Calculated properties

With PBEsol, we obtain for ScGa2N3 (#36) a V/N of 12.2 Å3/atom.

With r2SCAN+D3(BJ), we obtain for HfNbSn2S8 (#6) a V/N of 22.1 Å3/atom.

With PET-OMat-S (machine-learned potential), we obtain for CoPt3Al4 (#229) a V/N of 14.1 Å3/atom.

With MACE-MPA-0+D3(BJ) (machine-learned potential), we obtain for In3Ga2SbAs4 (#8) a V/N of 27.4 Å3/atom.

With SevenNet-l3i5 (machine-learned potential), we obtain for FeSi4As2P2 (#1) a V/N of 17.1 Å3/atom.

Measurements on YTaO4 (P2/c) find a volume of 12.25 Å³/atom (diffraction). Calculations on tetragonal YTaO4 (#88) with PBEsol yield a V/N of 12.1 Å3/atom.

Calculations on Cu2MoCl6 (R3) with r2SCAN+D3(BJ) yield a V/N of 21.8 Å3/atom.

Calculations on RbIrPoO6 (#149) with PBEsol yield a V/N of 17.8 Å3/atom.

With MACE-MPA-0 (machine-learned potential), we obtain for IrRhAl2 (Fm-3m) a V/N of 13.6 Å3/atom.

Calculations on MnPd4Cu2Ni2 (#44) with PBEsol yield a V/N of 12.8 Å3/atom.

Calculations on Ti2TaCo3 (#123) with EAM (force field) (remark: doubtful: it relaxed to a cell whose proportions differ from the given one's by over 8%) yield a V/N of 14.1 Å3/atom.

Calculations on FrLiHgSe2 (#119) with r2SCAN yield a V/N of 29.6 Å3/atom.

With PBEsol, we obtain for LiMnIrO6 (#149) (remark: doubtful) a V/N of 10.6 Å3/atom.

With MACE-MPA-0 (machine-learned potential), we obtain for BaPt2Ga2 (#129) a V/N of 21.6 Å3/atom.

With HSE12s+SOC, we obtain for In2SbSe (#12) a V/N of 26.3 Å3/atom.

With rSCAN, we obtain for Ca9TeSe2C9 (P-62m) a V/N of 19.5 Å3/atom.

Calculations on NiAg8 (#139) with PET-OMat-S (machine-learned potential) yield a V/N of 17.0 Å3/atom.

With BEEF-vdW, we obtain for ZrTi3Mn2 (#123) a V/N of 15.6 Å3/atom.

Calculations on Hg2Mg2Zn2SSe5 (#8) with PBEsol yield a V/N of 25.1 Å3/atom.

Calculations on NbNi2Al5 (I4/mmm) with r2SCAN yield a V/N of 13.8 Å3/atom.

Calculations on FeNi2 (#141) with PBEsol yield a V/N of 10.7 Å3/atom.

With r2SCAN, we obtain for Ag4CuPd5 (#38) a V/N of 15.5 Å3/atom.

Calculations on Ga2SeS (#8) with rVV10 yield a V/N of 24.1 Å3/atom.

With r2SCAN, we obtain for Li4IrO5 (#87) a V/N of 8.5 Å3/atom.